DFT results

When WNbO4 (010) (space group No. 65) (14.1 Å thick) is calculated with GGA-PBEsol, the WF is 4.9 eV.

We ran GGA-PBEsol on the (010) surface of MnP-type ZrTe (space group Pnma) (7.5 Å film) and found that its WF is 3.8 eV.

We ran GGA-PBE on Ir2ZnSi2 (0001) (space group No. 164) (5.5 Å thick) and found that its WF is 5.0 eV.

When a nanosheet of WAsBr (space group No. 186) (3-layer-thick film) is calculated with LDA (remark: doubtful), the WF is 6.0 eV.

We ran LDA on Ni2GaSb (100) (space group No. 31) (7.3 Å thick) and found that its WF is 4.7 eV.

We ran LDA on a nanosheet of HfZrSe2Te2 (space group No. 10) (2-layer-thick film) and found that its WF is 5.3 eV.

When platinum disulfide (110) (space group No. 205) (10.3 Å thick) is calculated with GGA-PBE, the WF is 5.5 eV.

We ran GGA-PBE on TiRuO4 (010) (space group No. 65) (6.7 Å thick) and found that its WF is 5.8 eV.

We ran GGA-PBEsol on a sheet of PbGeSi6C6Sn2 (space group Pm) (2 layers) (remark: doubtful) and found that its WF is 3.8 eV.

We ran HSE on Sb substituting for Si (site 2 of 3) in a sheet of Si3H (1 in 24) (remark: doubtful) and found that its WF is 3.4 eV.

We ran HSE on a Bi-for-Te substitution (site 2 of 3) in a sheet of ordered Sb2Se1.5Te1.5 (x_Bi = 16.7%) (remark: doubtful) and found that its WF is 4.9 eV.

We ran rev-vdW-DF2 on L12 LuPd3 (111) (9.3 Å thick) and found that its WF is 4.3 eV.

We ran r²SCAN on CaCd3 (111) (space group No. 221) (5.3 Å thick) and found that its WF is 3.6 eV.

When InGa2Sb3 (100) (space group No. 119) (6.6 Å thick) is calculated with GGA-PBEsol (remark: doubtful), the WF is 4.5 eV.

We ran GGA-PBEsol on the (010) surface of Ta2As3P (space group Cm) (6.7 Å film) and found that its WF is 4.6 eV.

We ran GGA-PBEsol on a (100) film of NiCu (about 8 Å thick ({111} on the underlying cubic axes), with Pd for the outermost Cu) and found that its WF is 5.3 eV.

When ordered WGe0.5Si1.5 (010) (space group No. 38) (11.5 Å thick) is calculated with r²SCAN, the WF is 4.3 eV.

When Nb4V2C3N3 (100) (space group No. 12) (4.6 Å thick) is calculated with GGA-PBEsol, the WF is 4.1 eV.

When HfZrCO (11-20) (space group No. 160) (6.5 Å thick) is calculated with GGA-PBEsol, the WF is 3.4 eV.

We ran PBEsol+D3 on Ga2Al3AsSb4 (11-20) (space group No. 160) (6.4 Å thick) (remark: doubtful) and found that its WF is 4.8 eV.

We ran GGA-PBE on a nanosheet of NbSSe (space group No. 160) (3-layer-thick film) (remark: doubtful) and found that its WF is 5.9 eV.

We ran BLYP on the (001) surface of CoPd (space group C2/m) (8.7 Å film) and found that its WF is 4.4 eV.

We ran GGA-PBEsol on the (0001) surface of InCu3O2 (space group R-3m) (9.7 Å film) and found that its WF is 4.7 eV.

When Ni2Cu5 (100) (space group No. 12) (12.3 Å thick) is calculated with GGA-PBE, the WF is 4.4 eV.

When a neutral Cd monovacancy in a sheet of cadmium chloride (36-site supercell) is calculated with LDA, the WF is 8.1 eV.

When a nanosheet of zirconium triselenide (space group No. 11) (2-layer-thick film) is calculated with PBE+D3(BJ), the WF is 5.1 eV.

We ran GGA-PBEsol on Pt3NiSi4 (010) (space group No. 11) (3.5 Å thick) and found that its WF is 4.8 eV.

We ran GGA-PBE on TiNbC2 (110) (space group No. 123) (4.4 Å thick) and found that its WF is 3.7 eV.

We ran GGA-PBEsol on tellurium-I (0001) (17.9 Å thick) and found that its WF is 4.8 eV. In the lab, Te (P3121) shows a work function of 4.95 eV.

When ordered In0.5Ga0.5Bi (11-20) (space group No. 166) (6.4 Å thick) is calculated with GGA-PBE, the WF is 4.0 eV.

When a (110)-cut slab of NaBi (approx. thickness: 12 Å, orientation: {100} (parent cubic basis), substitution: Ag for outermost Na) is calculated with LDA, the WF is 4.7 eV.

When Au2Cu (0001) (space group No. 164) (6.6 Å thick) is calculated with GGA-PBEsol, the WF is 4.9 eV.